Computed values

cesium hexachlororuthenate(IV) [Fm-3m], uniaxially strained by +1.5% along [001] by CHGNet 0.3.0 (machine-learned potential) -> average volume per atom 32.9 A^3/atom
Hf₂TiVO₈ [Cm], +1.2% equibiaxial strain in (001) by DFT-PBEsol -> lattice parameter a 12.91 angstrom, lattice parameter b 3.899 angstrom, c-axis length 6.627 angstrom, ρ_calc 6.082 g/cm^3, average nearest-neighbour interatomic distance 1.890 angstrom, min. V–1NN distance 1.664 angstrom
PbSiGe2 [P-4m2], -1% biaxial strain in the (001) plane by DFT (r2SCAN) -> calculated band gap 0.00 eV
cadmium sulfide [P6₃mc] by DFT-PBE -> average volume per atom 25.9 A^3/atom; vs experiment: CdS (F-43m): volume = 24.81 Å³/atom (diffraction)
platinum disulfide [P-3m1] by PBE+D3(BJ) -> average volume per atom 17.2 A^3/atom; vs experiment: volume = 18.26 Å³/atom (diffraction)
Ge₂SSe, 2D slab, +2% in-plane biaxial strain by DFT-PBEsol -> calculated direct gap Eg,dir 1.531 eV
HfZr₃O₈ [Pmm2], shear strain of +4.5% between the [100] and [010] directions by SevenNet-0 (machine-learned potential) -> energy difference ΔE with respect to the unstrained lattice 10.58 meV atom⁻¹, σ_shear 6.492 GPa
LiBiHf2O6 [C2/m], -1.6% biaxial strain in the (001) plane by DFT-PBE -> average volume per atom 15.2 A^3/atom